Calculated properties

NiCu6 [C2/m], (100) surface, 4.2 Å film | MS2 (remark: doubtful: the k-mesh, or the interpolation on it, may be too coarse) | N(E) within ~0.2 eV of E$_F$ 0.483 states/eV per atom
CuAu-ordered InGaP2 [P-4m2] | GFN1-xTB (tight binding) | V/N 24 Å³ per atom
ordered LiCl$_{0.6}$Br$_{0.4}$ [R$\bar{3}$m] | LDA | V/N 17 Å³ per atom
ScAlO3 [R3c], (11-20) surface, 10.1 Å film | PBE (remark: doubtful: it includes the strain energy of another functional's geometry) | surface energy per unit area 1.5 J/m2
Cu2Sb-type manganese aluminum germanide | LDA | magnetic moment per atom 0.6 Bohr magnetons per atom; vs experimental value: saturation moment per atom = 0.567 μB (Cu2Sb type)
Fe$_3$HgC [Pm$\bar{3}$m] | PBEsol | N(E) within ~0.4 eV of E$_F$ 1.043 states/eV per atom | DOS spin polarization near E$_F$ -52.36 % | largest on-site spin moment 2.253 μB
SrTeO3 [P21/m] | PBEsol | polycrystalline transverse sound velocity 2.038 km/s | θ$_D$^el 268.9 K
Sr2PdO3 [Immm], neutral O vacancy (next to 2 Pd), 30-atom cell | r2SCAN | calculated largest energy gap near the Fermi level 0.617 eV | calculated E$_{LUMO}$ − E$_{HOMO}$ 0.617 eV
Ca$_6$HfO$_8$ [Fm$\bar{3}$m], neutral point defect O$_{\mathrm{i}}$, 30-atom simulation cell, with respect to the elemental phases | WC (remark: doubtful: it includes the strain energy of another functional's geometry) | defect formation enthalpy ΔH$_f$ 0.9 eV
ZrIn$_3$N$_4$ [Pm$\bar{3}$m] | PET-MAD-S 1.6 (machine-learned potential) | shear modulus (VRH average) 107.7 GPa | E$_{VRH}$ 270.7 GPa | maximum phonon frequency at Γ (simulation cell) 456.4 cm⁻¹ | enthalpy of mixing ΔH$_{mix}$ from the Fm$\bar{3}$m end members InN and ZrN 95.85 meV atom⁻¹ | ν$_H$ 0.257 | polycrystalline P-wave velocity 6.375 km/s
(100)-oriented Co$_2$ZrSi$_2$ surface [I4/mmm], 7.4 Å slab | MACE-MPA-0 (machine-learned potential) | surface energy per unit area 2.3 J/m2
MoReS$_2$Te$_2$ [Imm2], point defect P$_{\mathrm{S}}$ (next to 2 Mo and 1 Re), substitution level 1/8 | PBEsol | N(E) within ~0.4 eV of E$_F$ 0.459 states/eV per atom
ordered Hf$_{0.75}$Zr$_{0.25}$Se$_2$ [P2/m], ultrathin sheet, 1 layer thick | PBE+D3(BJ) | conduction band minimum below the vacuum level 5.0 eV
PtSnS [P213], N substituting for S, 1 in 8 | PET-OMat-S (machine-learned potential) | substitution energy 3.1 eV
Si$_2$CGe [P3m1], neutral point defect F$_{\mathrm{i}}$, 36-atom simulation cell, with respect to the elemental phases | PET-MAD-S 1.6 (machine-learned potential) | defect formation enthalpy ΔH$_f$ -2.3 eV
(11$\bar{2}$0)-oriented InAlPAs surface [R3m], 8.1 Å slab | PBEsol | surface energy per unit area 0.6 J/m2
(10$\bar{1}$0)-oriented PdNi surface [R$\bar{3}$m], 3.8 Å slab | PW91 | magnetic moment per atom 0.6 Bohr magnetons per atom
FeNiB$_2$ [P2$_1$/m] | PBEsol | V/N 8 Å³ per atom
stishovite (silica), (100) facet, 10.6 Å slab | LDA (VWN) | calculated E$_g$^dir 4.478 eV; vs experimental value: bulk SiO2 (P42/mnm): optical gap = 8.75 eV (single crystal, 290 K, optical absorption threshold)
Ti$_2$AuCu [P4mm] | PET-OMAD-S (machine-learned potential) | bulk modulus K 141 GPa
CsLaAsCl [R3m], point defect Se$_{\mathrm{Cl}}$, substitution level 1/7 | PBEsol | a 4.429 Å | lattice parameter c 24.56 Å | average distance from the dopant site to its 3 nearest neighbors 3.030 Å | change in average atomic volume 0.205 %
(100)-oriented gallium bismuthide surface [P4/nmm], 11.7 Å slab | MS2 (remark: doubtful: it includes the strain energy of another functional's geometry) | surface energy per unit area 0.6 J/m2
CdI2 [R3m], sheet, 1 layer | LDA | conduction band minimum below the vacuum level 4.2 eV
1T-titanium disulfide [P$\bar{3}$m1], point defect Al$_{\mathrm{Ti}}$, substitution level 1/9 | rev-vdW-DF2 | N(E) within ~0.4 eV of E$_F$ 0.190 states/eV per atom